Compound; Symmetry; Case; measured; Theory; Remark; Result
TlCdBr3 (0 0 1); Pnma, orthorhombic; 7.6 Å thick film; -; r²SCAN+SOC; doubtful: it includes the strain energy of another functional's geometry; surface energy γ 0.11 J/m2
TiIrAl5; P4/mmm; neutral Al vacancy (12-fold site), 28-atom cell; -; HSE06 hybrid DFT; -; density of electronic states g(E) within roughly 0.4 eV on either side of the Fermi level 0.302 states/eV per atom
Mg3Au2Zn; P4/mmm, tetragonal; neutral gold monovacancy, 24-atom supercell; -; r2SCAN meta-GGA; -; "average outward breathing displacement of the defect's nearest neighbours -0.022 Å; largest displacement magnitude among host-lattice atoms 0.087 Å"
MgZn3Sn2O8; C2/m, monoclinic; neutral tin monovacancy, 28-site supercell, all Δμ = 0 relative to the elemental phases; -; DFT (PBEsol); -; formation energy 9.99 eV
Hf5Ge3; P63/mcm, hexagonal; -; -; r²SCAN+D3(BJ)-ATM+SOC; -; density of electronic states g(E) within roughly 0.4 eV on either side of the Fermi level 0.472 states/eV per atom
Mg3CdSn2O6; Pm; -; -; TASK; -; "calculated maximum bandgap in the neighbourhood of the Fermi energy 2.434 eV; calculated HOMO-LUMO gap 2.434 eV"
Na2TiTeO6; R-3, rhombohedral; -; -; DFT (PBEsol); -; Debye characteristic temperature from elastic data 605.9 K
lead(II,IV) oxide; P42/mbc, tetragonal; -; formation enthalpy = -172.4 kcal/mol (291 K); DFT (PBEsol); -; formation energy -1.06 eV atom⁻¹
magnesium molybdate; C2/c, monoclinic; two-dimensional (2D) nanosheet, 2 ML; -; MGGAC; -; electron affinity (EA) 4.87 eV
α-tin (3 1 1); -; d_slab = 7.9 Å, hydrogen termination; -; PET-OMAD-S (machine-learned potential); -; surface energy referenced to the bulk and molecular H2 0.591 J/m2
Ir3Ge; I4/mcm, tetragonal; ruthenium on the iridium site (12-fold site), 16.7% Ru-doped; -; r2SCAN meta-GGA; -; density of electronic states g(E) within roughly 0.4 eV on either side of the Fermi level 0.785 states/eV per atom
Nb11Mo; Cmmm; -; -; r2SCAN meta-GGA; -; "unit-cell edge length a 4.639 Å; length of lattice vector b 14.01 Å; unit cell dimension c 6.566 Å; mass density 8.700 g/cm^3; mean nearest-neighbour (NN) spacing 2.824 Å; shortest interatomic distance 2.808 Å"
Ti2Ta2Ru3Cu (11-20); R3m, rhombohedral; 8.7 Å thick film; -; DFT (PBEsol); -; surface energy γ 2.33 J/m2
Hg2TeBr3; P21/c, monoclinic; indium on the mercury site (4-fold site), 12.5% In-doped; undoped Hg2TeBr3 (P21/c): band gap = 2.03 eV (optical absorption edge); PBEsol+D3; -; "calculated maximum bandgap in the neighbourhood of the Fermi energy 1.130 eV; calculated HOMO-LUMO gap 0.000 eV"
C40 titanium disilicide; P6222, hexagonal; -; TiSi2 (Fddd): volume = 14.14 Å³/atom (diffraction); PET-OMAD-S (machine-learned potential); -; V/N 13.8 Å³/atom
Hf4ZrCo5; P4/mmm, tetragonal; -; -; r²SCAN+rVV10; -; max. atomic spin moment m_s 1.443 μB
Mn4Fe2Pd2CoNi3; I4mm, tetragonal; -; -; SevenNet-l3i5 (machine-learned potential); -; V/N 13.1 Å³/atom
Y6Bi2Sb3Te; P-1, triclinic; tungsten on the antimony site (site 1 of 2), 1 out of 9; -; r²SCAN+SOC; -; density of electronic states g(E) within roughly 0.4 eV on either side of the Fermi level 0.289 states/eV per atom
NbPt2; I4/mmm; (110) surface, 11.9 Å film; -; r2SCAN meta-GGA; -; "mean nearest-neighbour (NN) spacing 2.700 Å; distance between the top and bottom atomic planes of the slab 9.483 Å; shortest interatomic distance 2.684 Å"
Pd5Se (1 0 0); C2/m, monoclinic; 7.7 Å thick film; -; HSE06 hybrid DFT; -; calculated bandgap 0.00 eV
RbLiGeF6 (11-20); P312, trigonal; 5.2 Å thick film; -; HISS+SOC; -; E_vac − E_VBM 11.64 eV
Fe3Al; I4/mmm; (100) surface, 10.0 Å film; bulk Fe3Al (Fm-3m): band gap = 0 eV (metallic, no gap); DFT (PBEsol); -; calculated bandgap 0.00 eV
ScNi2Cu4; I4/mmm; (101) surface, 11.2 Å film; -; r2SCAN meta-GGA; -; surface energy γ 1.95 J/m2
IrAg2CuAl4 (11-20); P3m1, trigonal; 4.2 Å thick film; -; PET-OMat-S (machine-learned potential); -; surface energy γ 1.07 J/m2